- B2 PdAl (Pm-3m), +1.6% biaxial strain in the (001) plane, other dimensions held: LDA near-Fermi-level density of states (DOS, window half-width ≈ 0.2 eV) 0.317 states/eV per atom, mean magnitude of the group velocity on the Fermi surface 10.47 10⁵ m/s, total energy per atom referenced to zero strain 7.685 meV per atom, average in-plane stress (tensile positive) 5.504 GPa
- C3H5AuClN (P21/m): HSE06+D3 a 4.441 Å, lattice parameter b 6.378 Å, length of lattice vector c 10.06 Å, volumetric mass density 3.359 g/cm3, average nearest-neighbor distance 1.285 Å, lattice angle β of the conventional cell 93.78 degrees; vs lab value: a = 4.463, b = 6.301, c = 10.063 Å (single crystal, 203 K, single-crystal X-ray diffraction, on the paper's own axes)
- rhombohedral RbCsBr2F4 (R-3m): PET-MAD-S 1.6 (machine-learned potential) Hill shear modulus 7.25 GPa, aggregate Young's modulus Y (VRH) 19.29 GPa, elastic constant C11 21.67 GPa, elastic constant C12 13.55 GPa, elastic constant C13 14.26 GPa, elastic constant C33 58.41 GPa
- monoclinic AlScLa2O6 (C2/m): PBEsol static dielectric constant κ 29
- orthorhombic Al2GaInCu4S8 (Amm2), -1% uniaxial deformation along [100]: r2SCAN a 7.463 Å, lattice parameter b 7.530 Å, length of lattice vector c 10.80 Å, volumetric mass density 4.099 g/cm3, average nearest-neighbor distance 2.287 Å, shortest In nearest-neighbour distance 2.459 Å
- Ba2TlNbO6 (R-3), +1.6% uniaxial strain along [0001], other dimensions held: r2SCAN (remark: doubtful) m_h* (harmonic average over directions) 0.747 m_e
- tetragonal Zn2Ni5Cu (I4/mmm), in the unit cell of CuNi5Al2: HSEsol calculated energy band gap 0.0 eV
- CuGaOSe (P3m1), at 10 GPa: HSE03 calculated smallest valence-to-conduction band gap at the same k-point 0.702 eV
- orthorhombic Re2TaWTe8 (Imm2): MACE-MPA-0 (machine-learned potential) (remark: doubtful: it includes the strain energy of another functional's geometry) heat of formation 0.0 eV atom⁻¹
- SrMgZrVO6 (F-43m): r2SCAN near-Fermi-level density of states (DOS, window half-width ≈ 0.2 eV) 0.284 states/eV per atom, spin polarization near the Fermi level 99.91 %, highest spin moment of any atom 0.956 μ_B
- tetragonal SnZn8 (I4/mmm), in the unit cell of Cu8Sn: PBEsol near-Fermi-level density of states (DOS, window half-width ≈ 0.2 eV) 0.254 states/eV per atom
- monoclinic PtNbS2Se2 (Pm): rev-vdW-DF2 near-Fermi-level density of states (DOS, window half-width ≈ 0.2 eV) 0.522 states/eV per atom